r2SCAN+U gives CuScTi11O24 [P-1, No. 2] a volume per atom of 11.5 Å³/atom.

r²SCAN gives In2Si2O7 [P2_1/c, No. 14] a volume per atom of 11.9 Å³/atom. As measured, In2Si2O7 (C2/m) has a volume of 11.89 Å³/atom (300 K, diffraction).

r2SCAN+rVV10 predicts that CuAlTa4Te4 [P422, No. 89] has a volume per atom of 26.1 Å³/atom.

r²SCAN gives Mn3Rh4PdAgIn3 [I-4m2, No. 119] a volume per atom of 15.8 Å³/atom.